First-principles data

| compound | space group | method | formation energy [eV/atom] | measured |
|---|---|---|---|---|
| TiMnCoGe | F-43m | r²SCAN | -0.33 | - |
| orthorhombic Cu1 Si1 Ta1 | No. 62 | r²SCAN | -0.42 | - |
| Ti2NbCdB4 | P3m1 | r²SCAN | -0.77 | - |
| WO3 | Pbcn | r2SCAN+U | -2.20 | WO3 (P21/c): formation enthalpy -201.45 kcal/mol (298 K, yellow form) |
| rhombohedral Bi2 Ge3 Te6 | No. 166 | r2SCAN+rVV10 | -0.13 | formation enthalpy -266.9 kJ/mol (powder, 298 K, EMF of concentration cells) |
| Li3Mn4FeNi3CuGe4 | P-43m | r²SCAN | -0.25 | - |
| monoclinic H2 P1 Pd6 | No. 11 | r²SCAN | -0.25 | - |
| NiO2 | Pa-3 | r2SCAN+U | -0.81 | - |
| rhombohedral O2 Si7 Y2 | No. 166 | GGA-PBEsol | -1.19 | - |
| hexagonal B2 Mg6 N1 | No. 187 | r²SCAN | -0.25 | - |
| triclinic Ca2 F15 Ge3 | No. 1 | r2SCAN+rVV10 | -3.16 | - |
| rock-salt InSe | - | r²SCAN | -0.55 | InSe (phase not stated): formation enthalpy -28 kcal/mol (298 K) |
| orthorhombic Ge2 Li2 S5 | No. 25 | r2SCAN+rVV10 | -0.79 | - |
| triclinic Ca2 Nb1 O10 Sc1 Si2 | No. 2 | PBE0 | -3.18 | - |
| trigonal In1 Sb2 Se4 Te2 Tl3 | No. 164 | r2SCANh | -0.42 | - |
| cubic B2 O6 Rb3 Sc1 | No. 227 | r²SCAN | -2.58 | - |